DFT results

| crystal | space group | case | experiment | functional | remark | result |
|---|---|---|---|---|---|---|
| Al3GaIn3P7 | R3m, no. 160 | - | - | PBEsol | - | density 3.761 g/cm³; mean distance to the nearest neighbour 2.414 Å; lattice constant a 3.986 Å; lattice constant c 68.53 Å; mean distance from the P site to its 4 nearest neighbours 2.445 Å |
| Pb2TiSnO6 | Fm-3m | - | - | GW (G0W0 from PBE) | - | calculated smallest direct gap 3.787 eV |
| CNNbTa | R3m, no. 160 | - | - | SevenNet-0 (machine-learned potential) | - | energy of formation -0.81 eV per atom |
| AuLa | Cmcm, no. 63 | biaxial ε∥ = -0.5%, (001) plane | - | PET-OMat-S (machine-learned potential) | without LO-TO splitting | top optical phonon 115 cm⁻¹ |
| GaAlNP | Pmm2 | +1% biaxial strain in the (010) plane, other dimensions held | - | LDA | doubtful | density of states within about 0.2 eV of the Fermi level 0.037 states/eV per atom |
| orthorhombic BaI2 | Pnma | +3% biaxial strain in the (001) plane | - | PBE | - | lowest optical phonon at the zone centre (negative if imaginary) 14.69 cm⁻¹ |
| CdO6Si2Zn | R3, no. 146 | biaxial ε∥ = +3%, (0001) plane | - | GLLB-SC | doubtful | hole mass (harmonic mean over directions) 3.708 m_e |
| rock-salt cadmium(II) selenide | - | - | bulk modulus 74 GPa (6-coordinate, high-pressure phase) | PBEsol | - | bulk modulus 73 GPa |
| IrSi2Zr | Pmn2_1, no. 31 | - | - | PET-OMat-S (machine-learned potential) | - | bulk modulus 171 GPa |
| BiPb | P4/mmm, no. 123 | - | - | LDA | - | calculated band gap 0.00 eV |
| galena (lead monosulfide) | - | uniaxial strain ∥ [001]: +0.75% | unstrained PbS (Fm-3m): volume 26.15 Å³/atom (diffraction) | PBE | - | volume 27.6 Å³ per atom |
| B1 aluminium nitride | - | - | AlN (P63mc): volume 10.43 Å³/atom (diffraction) | PBEsol | - | volume 8.3 Å³ per atom |
| zinc-blende GaAs | F-43m | - | highest zone-centre phonon 269.1 cm⁻¹ (polycrystal, 295 K, micro-Raman) | PBEsol | without LO-TO splitting | top optical phonon 263 cm⁻¹ |
| Cl6Cs2CuGa | P-3m1, no. 164 | - | - | LDA | doubtful: it includes the strain energy of another functional's geometry | energy of formation -1.53 eV per atom |
| β-tritin tetranitride | P6_3/m, no. 176 | - | Sn3N4 (Fd-3m): Vickers hardness 11 GPa (load 1 N) | SevenNet-0 (machine-learned potential) | - | elastic constant C44 19.58 GPa; Poisson's ratio (Hill average) 0.373; Vickers hardness (empirical estimate) 4.290 GPa; longitudinal speed of sound in a polycrystal 5.001 km/s; transverse speed of sound in a polycrystal 2.249 km/s; elastic Debye temperature 291.4 K |
| C6Mo3VW2 | P3m1, no. 156 | - | - | MACE-MPA-0 (machine-learned potential) | - | bulk modulus 410 GPa |